{"compound": "ordered In0.6Al0.4N", "space_group": "#44", "system": "neutral In interstitial, 30-atom cell, chemical potentials of the pure elements", "method": "PBEsol", "E_form [eV]": 7.15}
{"compound": "BaCa2Sn", "space_group": "#63", "system": "(001) facet, film thickness 18.0 Å", "method": "r2SCAN", "surface energy per unit area [J/m^2]": 0.62}
{"compound": "Pb7S2Se3Te2", "space_group": "#2", "system": "I incorporated on the Se sublattice (site 1 of 2), sublattice concentration 1/6", "method": "PET-OMAD-S (machine-learned potential)", "substitution energy [eV]": 0.15}
{"compound": "Ta2Co", "space_group": "I4/mcm", "method": "vdW-DF3-opt2", "electronic DOS in a window of about ±0.4 eV centered on the Fermi energy [states/eV per atom]": 0.926}
{"compound": "orthorhombic germanium monosulfide", "space_group": "#62", "system": "nanosheet, layer count 2", "method": "rev-vdW-DF2", "E_vac − E_CBM [eV]": 3.68, "measured": "GeS (Pnma): electron affinity = 4.11 eV (photoemission ionisation energy minus band gap)"}
{"compound": "Ag4Cu3", "space_group": "#12", "system": "(001) facet, film thickness 22.6 Å", "method": "r²SCAN+D4", "electronic DOS in a window of about ±0.2 eV centered on the Fermi energy [states/eV per atom]": 0.289}
{"compound": "CoNi2Al2", "system": "(10-11) slab, ca. 9 Å thick, in the ordered crystal's own setting, outermost Al sites occupied by Cu", "method": "PBEsol", "net spin moment [μ_B/atom]": 0.16}
{"compound": "HfRh3Ge2", "space_group": "P63/mmc", "system": "(10-10) surface, 11.0 Å film", "method": "r²SCAN+SOC", "remark": "doubtful: it includes the strain energy of another functional's geometry", "surface energy per unit area [J/m^2]": 1.91}
{"compound": "Y3Ag3Al7Ge", "space_group": "#8", "system": "small pair separation", "method": "HSE06", "electronic DOS in a window of about ±0.4 eV centered on the Fermi energy [states/eV per atom]": 0.322}
{"compound": "MgZr2Pt", "system": "(110) slab, with a thickness of about 12 Å", "method": "HSE06", "work function Φ [eV]": 3.89}
{"compound": "CoAsS (cobalt sulfarsenide)", "space_group": "#31", "system": "(010) facet, film thickness 4.5 Å", "method": "HSE06", "theoretical energy gap [eV]": 0.00, "measured": "bulk CoAsS (cobaltite, Pca21): band gap = 0.6 eV (298 K)"}
{"compound": "Mg4PdAl", "space_group": "#97", "system": "(100) facet, film thickness 16.8 Å", "method": "MS-B86bl", "electronic DOS in a window of about ±0.2 eV centered on the Fermi energy [states/eV per atom]": 0.438}
{"compound": "TaSiP", "space_group": "#129", "system": "(100) facet, film thickness 8.5 Å", "method": "PET-OMat-S (machine-learned potential)", "surface energy per unit area [J/m^2]": 2.02}
{"compound": "VTi3C3N", "space_group": "#160", "method": "PBEsol", "B0 [GPa]": 291}
{"compound": "Ba3CaFe2O9", "space_group": "#164", "system": "In incorporated on the Fe sublattice, sublattice concentration 1/4", "method": "r2SCAN", "remark": "doubtful: the moment doesn't fit the electron count, so bands are partly filled on this k-mesh", "M_tot per cell [μB]": 2.124, "max. atomic spin moment ms [μB]": 2.428}
{"compound": "YAuCuSi2", "space_group": "I-4m2", "system": "(100) surface, 10.1 Å film", "method": "HSEsol", "work function Φ [eV]": 4.26}
{"compound": "BaMgIn3", "space_group": "#119", "method": "mTASK", "electronic DOS in a window of about ±0.2 eV centered on the Fermi energy [states/eV per atom]": 0.268}
{"compound": "Ti2AgAl3", "space_group": "#156", "system": "Mn incorporated on the Ti sublattice (site 2 of 2), sublattice concentration 1/8", "method": "r2SCAN", "electronic DOS in a window of about ±0.4 eV centered on the Fermi energy [states/eV per atom]": 0.612, "electron spin polarization in an energy window around EF [%]": 4.29, "M_tot per cell [μB]": 3.563, "max. atomic spin moment ms [μB]": 3.760}
{"compound": "TiS3 (titanium trisulfide)", "space_group": "#63", "system": "nanosheet, layer count 2", "method": "LDA", "E_vac − E_VBM [eV]": 5.32}
{"compound": "SnNb2MoS8", "space_group": "#156", "system": "Sb incorporated on the Nb sublattice (site 2 of 2), sublattice concentration 1/6", "method": "HSE06+D3(BJ)", "max. atomic spin moment ms [μB]": 0.648}
{"compound": "ordered Sr0.5Ca0.5O", "space_group": "#123", "system": "(110) facet, film thickness 12.4 Å", "method": "r2SCAN", "surface energy per unit area [J/m^2]": 0.61}
{"compound": "Ga2SeS4", "space_group": "#87", "method": "PBEsol", "V/N [Å³/atom]": 21.2}
{"compound": "ordered Ta0.625Nb0.375N", "space_group": "#38", "method": "r²SCAN+D3(BJ)+SOC", "electronic DOS in a window of about ±0.4 eV centered on the Fermi energy [states/eV per atom]": 0.162, "E_mix (ref. NbN and TaN, both P63/mmc) [meV atom⁻¹]": -3.469}
{"compound": "α-PtO2", "space_group": "P-3m1", "method": "HSE12", "theoretical energy gap [eV]": 3.39, "measured": "PtO2 (P-3m1): band gap = 1.3 eV (film, optical)"}